DFT results

TaS₂, sheet by optB88-vdW => electronic density of states near the Fermi level (within about 0.2 eV) 0.523 states/eV per atom, in-plane ⟨Y2D⟩ 94.90 N/m
rhombohedral BaTiO3 [R3m], -2% uniaxial strain along [0001] by PBE => a 5.760 Å, cell length c 6.955 Å, mass per unit volume 5.814 g/cm^3, mean nearest-neighbour (NN) spacing 2.062 Å, shortest center-to-vertex distance in the O coordination polyhedron 1.881 Å, maximum first-shell O–neighbour separation r_max 1.881 Å; vs experiment: unstrained BaTiO3 (R3m): a = 5.654, c = 6.953 Å (diffraction); unstrained BaTiO3 (tetragonal, P4mm): density 6000 kg/m³
WS2, sheet, -0.75% uniaxial strain in its plane, at right angles to a shortest lattice vector by PBE => electron work function 5.6 eV
HfSiC2 [P63mc] by GLLB-SC => hole effective mass (harmonic mean over directions) 0.641 mₑ